| Formula | Space group | System | experiment | Functional | Remark | Result |
|---|---|---|---|---|---|---|
| Ag2Sr2PAs | P-6m2 | - | - | HSE06 | without LO-TO splitting | highest-frequency Γ mode without LO–TO splitting 217 cm⁻¹ |
| GaCu2Mn | P4/mmm | - | - | BLYP | not the ground state | electronic density of states near the Fermi level (within about 0.2 eV) 0.688 states/eV per atom; mean Fermi speed 3.262 10⁵ m/s; degree of spin polarisation around EF -47.41 %; maximum atom-resolved spin moment 2.771 μB |
| gallium niobate | P21212 | - | - | GW (G₀W₀@r2SCAN) | - | calculated energy band gap 3.58 eV |
| HfZrTi2Ni4Ge4 | Pm | - | - | HSE06 | - | calculated minimum vertical band gap 0.818 eV |
| Sr3Sc2Ag2O5Se2 | I4/mmm | - | - | PBEsol | without LO-TO splitting | highest-frequency Γ mode without LO–TO splitting 744 cm⁻¹ |
| GaGe2Sb | I-42d | at 3 GPa | - | PBEsol+D3(BJ) | - | calculated energy band gap 0.00 eV |
| 2H-tantalum diselenide | P63/mmc | under uniaxial strain of +0.8% in the [1-100] direction | unstrained TaSe2 (P63/mmc): volume 21.58 Å³/atom (diffraction) | rVV10 | - | atomic volume 23.2 A^3/atom |
| K2HfF4BrCl | Cm | at 3 GPa | - | HSE06 | - | calculated energy band gap 6.62 eV |